Calculated properties

1. manganese rhodium boride Mn2RhB2 (space group Cmmm): PBEsol volume per atom 9 Å³/atom
2. LiIr2 (space group Fd-3m): rMS-RPBEl average DOS within approximately ±0.2 eV of the Fermi level 1.600 states/eV per atom
3. Mg4STe3 (space group Pmn21): LDA CBM effective mass 0.19 m_e
4. LuSc2AlN4 (space group R3m): PBEsol Hill-averaged shear modulus G_H 145.8 GPa, polycrystalline Young's modulus (Hill) 355.7 GPa, C11 414.1 GPa, C12 122.3 GPa, C13 96.56 GPa, C33 447.5 GPa
5. Mg3Mn2FePt6 intermetallic (space group Cmmm): HSE06 (remark: not the ground state; doubtful: the run may have ended in a false, metastable or unconverged electronic or spin state) net magnetization 1.1 μB per atom
6. Cd5STe4 (space group R3m), -0.8% uniaxial strain along [1-100]: Stillinger-Weber (force field) volume per atom 32 Å³/atom
7. cubic WO3, +2.4% isotropic strain within the (111) plane: SevenNet-l3i5 (machine-learned potential) volume per atom 15 Å³/atom; vs measured: unstrained WO3 (P21/c): volume = 13.22 Å³/atom (diffraction)
8. PbAs2O6 (space group P-31m): HSE06 theoretical band-gap energy 3.5 eV
9. indium tantalum oxide InTaO4 (space group F-43m): r2SCAN (remark: without LO-TO splitting) highest phonon wavenumber at q = 0 (without LO–TO splitting) 1015 cm^-1; vs measured: InTaO4 (P2/c): highest zone-centre phonon = 829 cm⁻¹ (powder, Raman scattering)
10. Ru2Ni2GeSi (space group P4mm): PBEsol ΔH_f -0.3 eV atom⁻¹
11. francium sodium thallium fluoride Fr2NaTlF6 (space group Fm-3m): PBEsol volume per atom 19 Å³/atom
12. orthorhombic tridymite (SiO2) (space group C2221), +0.5% isotropic strain within the (001) plane: HSE06+BSE exciton binding energy (lowest direct state) 1.370 eV, RI at 589 nm (incl. excitons) 1.536; vs measured: unstrained SiO2 (amorphous, fused quartz): refractive index = 1.46 (visible); unstrained SiO2 (α-quartz, P3121): exciton binding energy = 0.6 eV (single crystal, approximate, absorption edge minus first exciton peak)
13. La2Ru2GeSi (space group P4mm), at 2 GPa: MS-PBEl average DOS within approximately ±0.2 eV of the Fermi level 0.749 states/eV per atom
14. Sr2Ca (space group I4/mmm): HSE06 (remark: doubtful: the average over energy may be far from the value at the Fermi level itself, and can even change the other way) average DOS within approximately ±0.2 eV of the Fermi level 0.960 states/eV per atom
15. Sr2AgAs (space group R-3m): rMS-RPBEl ΔH_f -0.7 eV atom⁻¹
16. gallium selenide Ga2Se3 (space group Cmc21): r²SCAN+D3(BJ) ΔH_f -0.6 eV atom⁻¹; vs measured: Ga2Se3 (cubic, F-43m): formation enthalpy = -408.8 kJ/mol (298 K)
17. O1-NiO2 (space group P-3m1), +3% shear strain between [11-20] and [0001]: HSE06+D3 theoretical smallest valence-to-conduction band gap at the same k-point 2.819 eV, strain energy per atom 0.149 meV per atom, shear stress σ_s 0.164 GPa
18. platinum silicide Pt5Si (space group P-1): PBEsol average DOS within approximately ±0.4 eV of the Fermi level 0.816 states/eV per atom, max. Γ phonon freq. (computed cell) 379.1 cm^-1
19. copper iron bromide Cu2FeBr4 (space group I-42m): HSE06 net magnetization 0.0 μB per atom
20. Li2ZnGeS4 (space group I-42m): r²SCAN+SOC (remark: doubtful) hole effective mass (harmonic mean over directions) 1.354 m_e
21. magnesium cadmium telluride MgCd3Te4 (space group I-42m): PBEsol C33 50.76 GPa, C44 18.58 GPa, VRH Poisson's ratio 0.351, longitudinal sound speed in the polycrystalline material 3.295 km/s, polycrystalline transverse sound velocity 1.579 km/s, Debye temperature from elastic constants 163.2 K
22. ZrPt2Cu intermetallic (space group I4/mmm), lattice parameters set to TiPt2Cu values: HSE06 average DOS within approximately ±0.2 eV of the Fermi level 0.289 states/eV per atom, mean Fermi speed 7.162 10⁵ m/s
23. Ba3B2Sn3O12 (space group P-62m): r2SCAN CBM effective mass 0.44 m_e
24. TiIr2In intermetallic (space group I4/mmm): PBEsol+DMFT theoretical band-gap energy 0.0 eV